Crystal	Space group	System	Method	Volume [Å³ per atom]	observed
CaSmAlSiO6	R3	-	r2SCAN	9.8	-
Ba2YO3	P4/nmm, tetragonal	-	r2SCAN+rVV10	22.6	-
HfGa	Cmcm, orthorhombic	-	r2SCAN	18.4	HfGa (Pbcm): volume 18.35 Å³/atom (diffraction)
Zn2InGaAl2Sn2N8	Pc, monoclinic	-	r2SCAN+rVV10	12.5	-
garnet-type Li3Y3Te2O12	-	-	r2SCAN	11.6	-
Hf18Si19	P-4m2, tetragonal	-	LDA	16.4	-
Cu4Ge	I4/m, tetragonal	-	r2SCAN	12.1	-
Cu2TiO3	C2/m, monoclinic	-	r2SCAN	14.1	-
Ti9Au2Si2C4N2	R-3m, rhombohedral	-	r2SCAN	12.3	-
Ca16Bi12Sc15NbS20	R3m	-	r2SCAN+rVV10	23.5	-
Li2PtSi3	P63/mmc, hexagonal	-	r2SCAN	14.4	-
CsC7Bi3	Pc, monoclinic	-	r2SCAN+rVV10	21.4	-
Lu17Al15O48	P-1, triclinic	-	HSEsol	9.9	-
Lu8O11	P1, triclinic	-	r2SCAN	14.6	-
PbAsO2I	Cc, monoclinic	-	HSE06+D3	21.0	-
VRu2	Immm, orthorhombic	-	r2SCAN	13.5	-
InGaN2	Pna21, orthorhombic	-	r2SCAN	13.3	-
MgRe2N4	P2, monoclinic	-	r2SCAN	11.0	-
Sc2HfGeSe6	R-3, rhombohedral	-	r2SCAN	25.4	-
CaBe2Ge2-type TbIr2Si2	-	-	r2SCAN	16.6	TbIr2Si2 (I4/mmm): volume 16.22 Å³/atom (diffraction)
GaIr2O6	P42/mnm, tetragonal	-	r2SCAN	10.4	-
Ti2Ru2Au2Al	I4/mmm, tetragonal	-	r2SCAN	15.1	-
K4LiMg2GaAs4	I-42m	-	r2SCAN+rVV10	25.4	-
Zr5Sn4O15	P-1	-	r2SCAN	13.3	-
NaLa4AgO8	Cmmm	no spin	r2SCAN	15.1	-
Ag2WS4 (silver tungsten sulfide)	I-42m, tetragonal	-	HSE06+D3	22.9	-
NaSr3LaTi5O15	I-42m, tetragonal	-	r2SCAN	11.8	-
Mg2Sn5Te8	P-3m1, trigonal	-	PBEsol	32.1	-
AuGe16F31	Pm, monoclinic	-	r2SCAN+rVV10	15.7	-
VCrB3	Cmcm	-	r2SCAN	8.2	-
LuScAl2O6	P21/m	-	HSE06	9.6	-
Cs3Li2Te2	I4/mmm, tetragonal	-	r2SCAN+rVV10	42.1	-